Simulation summary

Sc3GaO (P63/mmc), neutral Ga vacancy, 30-atom cell, from the pure elements; PBEsol; defect formation energy: 4.10 eV
MgHf2Zr (P4mm); PBEsol; calculated VBM–CBM gap: 0.00 eV
BaIrGa6 (P4/mmm), La at the Ba position, 1 in 4; vdW-DF2; N(E) within ~0.4 eV of EF: 0.391 states/eV per atom
Y2IrNi (110) (Fm-3m), 9.5 Å film; HSE06 (remark: doubtful: it includes the strain energy of another functional's geometry); γ_surf: 1.25 J m-2
galena (PbS) (Fm-3m); r²SCAN; cell volume per atom: 26.7 A^3/atom [lab value: volume 25.98 Å³/atom (200 K, diffraction)]
AgBiSBr2 (Cmcm), neutral missing Ag atom, 30-atom cell; HSE06+D3(BJ); calculated largest energy gap near the Fermi level: 1.160 eV; calculated HOMO-LUMO gap: 0.000 eV; maximum local spin moment: 0.079 μB
Sc2IrPt (110) (P4/mmm), 9.1 Å film; r²SCAN; γ_surf: 1.58 J m-2
Cu2ZrF8 (I422), (101) surface, 9.4 Å film; HISS; E_vac − E_CBM: 5.29 eV
RhGa4Al (I4/mcm); OFR2; E_form: -0.35 eV per atom
TaNi3 (P63/mmc); HSE06; N(E) within ~0.4 eV of EF: 0.314 states/eV per atom
Tl2MnCl2Br4 (101) (I4/mmm), 11.4 Å film; HISS; maximum local spin moment: 3.551 μB
Ti2PS2 (R-3m), 2D slab, 3 layers; rVV10; N(E) within ~0.2 eV of EF: 0.512 states/eV per atom